Simulation summary

Li₂VF₆ (No. 136) / r²SCAN+U (remark: not an altermagnet) / spin polarisation of the current along its most favourable direction 0.00 % / largest altermagnetic band splitting 0.00 eV / mean altermagnetic band splitting 0.000 eV
Sr₂O(CN₂) (No. 15) / hybrid DFT (HSE06) / theoretical min. direct gap 4.71 eV
BaCdSbF (No. 129) / r²SCAN+rVV10 / volume per atom 25.5 Å³/atom; vs observed: volume = 25.53 Å³/atom (200 K, diffraction)
PbCuF6 (P-1) / r²SCAN+U / largest site-resolved magnetic moment 0.82 μB / μ0M 0.00 T / E(lowest non-FM order) − E(FM) -1 meV per magnetic atom
Te₂Se (No. 186) / hybrid DFT (HSE06) / theoretical min. direct gap 0.66 eV
Cu₂SnSeS₂ (No. 36) / DFT (r2SCAN) / net spin moment 0.00 μB/atom
BaMg₂Sb₂ (No. 164), (202̄1) face / DFT (r2SCAN) / surface energy γ 0.53 J/m^2
Bi₄O₇ (No. 2), (110) face / r²SCAN+rVV10 / VBM depth below vacuum 5.14 eV
CaPrNi₂O₆ (No. 31) / DFT (r2SCAN) / rigidity modulus 77 GPa / elastic modulus 203 GPa
MnOs (No. 51), (001) face / DFT (r2SCAN) / work function φ 4.40 eV
YPd₄Au₃ (No. 51) / DFT (r2SCAN) / enthalpy of formation -0.50 eV per atom
Y2Ni2Ga7Ge (I4mm) / DFT (r2SCAN) / enthalpy of formation -0.55 eV per atom